DFT results

* hexagonal Pd2Sn (P6_3/mmc, hexagonal): SCAN calculated band gap 0.00 eV; vs experiment: Pd2Sn (C37, Pnma): band gap = 0 eV (a metal, no gap)
* monoclinic SeTe (C2/m, monoclinic), -2% (001) biaxial strain: MN12-SX calculated band gap 0.00 eV; vs experiment: unstrained Se0.5Te0.5 (alloy, P3121): optical gap = 0.75 eV (approximate, nominal composition, optical absorption)
* triclinic CuBiW2O8 (P1, triclinic): DFT (LDA) calculated band gap 0.91 eV; vs experiment: band gap = 1.8 eV (powder, UV-visible absorption)
* tetragonal Ta2Ru4CoNi (P4/mmm, tetragonal), under uniaxial strain of -3% in the [001] direction: DFT-HSE06 calculated band gap 0.00 eV
* cubic Cu3BiTe4 (P-43m, cubic): DFT-HSE06 calculated band gap 0.00 eV
* tetragonal Ni2SSe (P-4m2, tetragonal), in the Pt2SSe lattice: LAK (remark: doubtful: the cells may be in different spin or electronic states, so their differences needn't come from the stated change) calculated band gap 0.00 eV
* K3SeF (Pm-3m), on the lattice of K3TeF: HSE06@PBE calculated band gap 2.87 eV
* trigonal GaAlPAs (P3m1, trigonal): QSGW calculated band gap 2.21 eV
* orthorhombic Cu2ZnTiS4 (Pmn2_1, orthorhombic): DFT-HSE06 calculated band gap 1.99 eV
* InAlSe2 (P4/mmm), on the lattice of InSbSe2: optPBE-vdW calculated band gap 0.00 eV
* monoclinic CaBiO2Br (C2/m, monoclinic): DFT-HSE06 calculated band gap 3.15 eV
* Ge2SSe (Pmn21), +0.8% biaxial strain in the (010) plane: MS2 calculated band gap 1.23 eV; vs experiment: unstrained Ge2SSe (alloy, Pnma): band gap = 1.38 eV (polarised absorption and photoreflectance)